Computed values

LDA predicts that the (110) surface of dicopper tin trisulfide (Cu2SnS3) [Cmc2_1] (slab thickness = 11.4 Å) has an ionization potential (IP) of 5.3 eV. Measurements on Cu2SnS3 (Cc) find an ionisation energy of 5.18 eV (powder, photoemission yield spectroscopy).

r²SCAN predicts that Al6Cu4AuPd [I4/mmm] has a D_calc of 7.306 g cm⁻³, an average distance from each atom to its closest neighbor of 2.577 Å, a lattice parameter a of 4.240 Å, a length of lattice vector c of 18.19 Å, an average bond length from Pd to its 14 closest atoms of 2.834 Å and an average bond length from Au to its 14 closest atoms of 2.842 Å.

r²SCAN predicts that Ge substituting for Al in CoAl2 [P4/mmm] (1 in 16) has a lattice parameter a of 4.078 Å, a length of lattice vector c of 2.632 Å, an average bond length at the dopant site (10 nearest neighbors) of 2.641 Å and a ΔV_atom/V_atom of -0.233 %.

r²SCAN predicts that silver thiophosphate (Ag3PS4) [Pmn2_1] has a ΔHf of -0.3 eV/atom.

r²SCAN predicts that ZnCo2Rh9 [P4/mmm] has a N(E) within ~0.4 eV of EF of 1.028 states/eV per atom, a degree of spin polarisation around EF of -24.40 % and a max. atomic spin moment ms of 2.251 μ_B.

r²SCAN+rVV10 predicts that the neutral Sr vacancy in SrGe2O5 [P-1] (supercell of 48 atoms) has a computed largest energy gap near the Fermi level of 2.576 eV and a computed energy gap between occupied and unoccupied states of 0.530 eV.

r²SCAN predicts that the (100) surface of ordered W0.75Mo0.25 [P4/nmm] (slab thickness = 9.4 Å) has an average distance from each atom to its closest neighbor of 2.648 Å, a film thickness t from the outermost nuclear positions of 7.614 Å and a shortest interatomic distance of 2.608 Å.

HSE06 predicts that the (100) surface of Sr2CuFeO3S [P4/nmm] (3.8 Å film) has a WF of 3.0 eV.

GGA-PBEsol gives the neutral Mg vacancy (site 2 of 2) in ScMg2SbO6 [R3] (40-atom supercell, referenced to the pure elements) a defect formation enthalpy ΔHf of 9.0 eV.

r²SCAN gives the (100) surface of NiCoSi2 [P2_1] (slab thickness = 4.4 Å) a surface energy of 1.4 J m-2.

PET-OMat-S (machine-learned potential) predicts that the (100) surface of Mn2ErSi2 [I4/mmm] (slab thickness = 3.8 Å) has a surface energy of 1.9 J m-2.

r²SCAN+rVV10 predicts that CoMnV6 [P4/mmm] has a N(E) within ~0.4 eV of EF of 0.816 states/eV per atom.

rev-vdW-DF2 gives a 2D sheet of hafnium molybdate (HfMo2O8) [P-3m1] (1L) a conduction band minimum below the vacuum level of 5.6 eV.

HSE06 gives the (010) surface of Nb2IrPdSi2 [Pmc21] (7.3 Å film) a N(E) within ~0.2 eV of EF of 0.588 states/eV per atom.

GGA-PBEsol gives a Bi substitutional on Te (next to 3 Sc) in Sc2SrTe4 [P2_1/m] (substitution level 1/16) a computed energy gap between occupied and unoccupied states of 0.000 eV.

GGA-PBEsol gives HfTi2C3 [I4/mmm] a N(E) within ~0.2 eV of EF of 0.141 states/eV per atom, a Voigt–Reuss–Hill shear modulus of 183.9 GPa, a VRH Young's modulus of 444.6 GPa, a single-crystal elastic constant C11 of 496.3 GPa, a single-crystal elastic constant C12 of 150.3 GPa and a single-crystal elastic constant C13 of 112.1 GPa.

mBEEF predicts that Ni2AlO4 [I41/amd] has a N(E) within ~0.4 eV of EF of 0.412 states/eV per atom, a degree of spin polarisation around EF of 98.62 % and a max. atomic spin moment ms of 1.361 μ_B.

r²SCAN+SOC gives the neutral C vacancy (site 2 of 6) in VTa3Hf2C6 [P3m1] (supercell of 48 atoms) a N(E) within ~0.4 eV of EF of 0.292 states/eV per atom.

PET-OMAD-S (machine-learned potential) predicts that Y5Sc3P8 [R-3m] has a ΔHf of -1.6 eV/atom.

MS1 gives La2Pd3Pt9Sb2 [I4/mmm] (remark: doubtful: it includes the strain energy of another functional's geometry) an excess enthalpy over a mechanical mixture of P4/mmm LaPd6Sb and P4/mmm LaPt6Sb of -25.13 meV atom⁻¹.

LAK predicts that Sn substituting for Rh in Rh [Fm-3m] (1 in 27) (remark: doubtful: it includes the strain energy of another functional's geometry) has a substitution energy E_sub of -0.6 eV.

r²SCAN gives IrHf2 [I4/mcm] a N(E) within ~0.4 eV of EF of 0.831 states/eV per atom.

LDA gives the (110) surface of CoU [I2_13] (slab thickness = 13.2 Å) (remark: doubtful: it includes the strain energy of another functional's geometry) a surface energy of 2.4 J m-2.

GGA-PBEsol predicts that Al6Ru5 [C2/m] (remark: doubtful: it relaxed to a cell whose proportions differ from the given one's by over 8%) has a N(E) within ~0.4 eV of EF of 0.733 states/eV per atom.

HSE06 predicts that the neutral N vacancy (site 3 of 7) in Al2Ga4InN7 [Cm] (42-atom supercell, referenced to the pure elements) (remark: doubtful: it includes the strain energy of another functional's geometry) has a defect formation enthalpy ΔHf of 3.5 eV.

HSE06 gives PbSn2Ti3Zr3 [P-62m] a computed energy gap of 0.0 eV.

GGA-PBEsol gives an In substitutional on Si in ZrSi2O6 [C2/c] (substitution level 1/8) a net spin magnetisation per cell of 1 μ_B and a max. atomic spin moment ms of 0.191 μ_B.

mTASK predicts that the (110) surface of FeHfScMg [P4mm] (slab thickness = 6.5 Å) has a WF of 3.4 eV.

PBEsol+D3 gives the (11-20) surface of ordered Cd0.25Zn0.75Te [R3m] (slab thickness = 6.5 Å) an ionization potential (IP) of 5.3 eV.

vdW-DF2 predicts that TiHf2S4Se2 [P-3m1] has a ΔHf of -1.5 eV/atom.

MACE-MPA-0 (machine-learned potential) predicts that Sc2S2Se [Immm] has a Voigt–Reuss–Hill shear modulus of 33.52 GPa, a VRH Young's modulus of 81.42 GPa, a polycrystalline Poisson's ratio ν (Hill average) of 0.214, an aggregate compressional wave velocity VP of 5.220 km s⁻¹, a transverse acoustic velocity vT in polycrystalline form of 3.147 km s⁻¹ and a Debye temperature (elastic) of 365.0 K.

GGA-PBEsol gives the (100) surface of FeCoScGe2 [I-4m2] (slab thickness = 7.7 Å) (remark: doubtful) a magnetization M of 0.1 Bohr magnetons per atom.